First-principles data

2H-MoTe2 (P63/mmc), sheet, 1 layer
functional: rSCAN
electron affinity: 3.9 eV
experimental value: MoTe2 (P63/mmc): electron affinity = 4.14 eV (film, 5.6 nm, UPS valence edge combined with the Tauc gap)

Ga2Al3P4As (Cm), (010) surface, 3.9 Å film
functional: HSE06@PBE
ionization potential: 6.2 eV

WMoSe4 (C2/m)
functional: optB88-vdW
computed band gap: 0.8 eV
experimental value: Mo0.5W0.5Se2 (monolayer, P63/mmc): optical gap = 1.57 eV (monolayer, 300 K, photoluminescence)

NbP (I41md, No. 109)
functional: PBE
volume: 16 Å³/atom

CoAu3Cu2Sn6 (P-3m1), (10-10) surface, 7.2 Å film
functional: PBEsol
density of states within about 0.2 eV of the Fermi level: 0.570 states/eV per atom

AuCu2Al (110) (Pmmm, No. 47), 4.4 Å film
functional: vdW-DF2
surface energy: 0.8 J/m2

ferroelectric LiTaO3 (R3c)
functional: PBEsol
static dielectric constant: 41
experimental value: static permittivity = 45 (single crystal)

Sn3SiC4 (P-43m), neutral O interstitial, 32-atom cell, from the pure elements
functional: r2SCAN
formation energy: -0.7 eV

antifluorite Rb2Se (110), 17.2 Å film
functional: r2SCAN+D3(BJ)-ATM
electron affinity: 1.5 eV

ZrCuSi2 (P4/nmm), (100) surface, 7.4 Å film
functional: CHGNet 0.3.0 (machine-learned potential)
surface energy: 1.3 J/m2

MnO, (110)-cut slab, about 9 Å thick, with Fe for the outermost Mn
functional: PBE
magnetic moment: 2.1 μB/atom

MgCd3Te4 (R3m, No. 160), In atom occupying a Cd lattice site (site 2 of 3), 1 in 12
functional: r2SCAN
remark: doubtful: it includes the strain energy of another functional's geometry
substitution energy: 1.1 eV